Calculated properties

Task: estimate the AM05 result for Au₂Ga (Fm3̄m, No. 225).
Answer: elastic constant C44 18.94 GPa, isotropic Poisson ratio (VRH) 0.460, longitudinal wave speed cL in a polycrystal 3.053 km/s, vt (polycrystal) 0.834 km/s and Debye temperature from elastic constants 107.4 K

Task: estimate the DFT-r2SCAN result for AlZnSbO (P4/nmm, No. 129).
Answer: atomic volume 16.4 Å³/atom

Task: estimate the BEEF-vdW result for Fe2Pt (C2/m).
Answer: calculated electronic band gap 0.00 eV

Q: What does DFT-PBEsol give for SnSi3 (P-4m2)?
A: The atomic volume is 23.3 Å³/atom.

Q: What does DFT-r2SCAN give for Au₉In₃Bi₂Sb (R3, No. 146) (under an applied pressure of 2 GPa)?
A: The atomic volume is 22.4 Å³/atom.

Task: estimate the rMGGAC result for Rb4HfS4 (I-42m) (at 4 GPa).
Answer: calculated electronic band gap 3.82 eV

Q: What does DFT (LDA) give for Ge₈SiC₇ (P3m1, No. 156)?
A: The atomic volume is 12.9 Å³/atom.

Task: estimate the DFT-PBEsol result for Al₂Sn₂O₇ (C2/c, No. 15).
Answer: atomic volume 13.0 Å³/atom

Task: estimate the MS1 result for Rh₃IrAl₄ (P4/mmm, No. 123).
Answer: E_f -1.17 eV atom⁻¹

Task: estimate the DFT (LDA) result for CoNi₃GeSi₃ (R3, No. 146) (biaxially strained by +1.5% in the (0001) plane).
Answer: DOS within ~0.2 eV of EF 0.376 states/eV per atom

Task: estimate the OFR2 result for Mn3IrRhSe8 (Cm) (at 4 GPa) (remark: not the ground state).
Answer: total magnetic moment per atom 0.71 Bohr magnetons per atom

Q: What does WC give for Fe₁₄AlSn (Cmmm, No. 65)?
A: The total magnetic moment per atom is 1.77 Bohr magnetons per atom.

Task: estimate the DFT-HSE06 result for ordered HfS₀.₅Se₁.₅ (P3m1, No. 156) (biaxially strained by -3% in the (0001) plane).
Answer: calculated electronic band gap 0.71 eV
Experiment gives unstrained HfS0.5Se1.5 (alloy, P-3m1) a band gap of 1.35 eV (300 K, optical absorption edge).

Task: estimate the HSE06+D3 result for C₆H₆S₆ (P2₁/c, No. 14) (under an applied pressure of 3 GPa).
Answer: longest center-to-vertex distance in the C coordination polyhedron 1.094 Å and volume change -15.79 %

Task: estimate the DFT-PBEsol result for Mn₂Rh₃As (P3̄m1, No. 164) (using the Mn₂Rh₃Sb cell parameters).
Answer: average distance from each atom to its closest neighbor 2.645 Å and mean distance d_avg of the 8 nearest atoms from the As site 2.655 Å

Task: estimate the PET-OMat-S (machine-learned potential) result for Mg4Ge4Te3SSe4 (P1) (remark: without LO-TO splitting).
Answer: ω_max(Γ) 269 cm⁻¹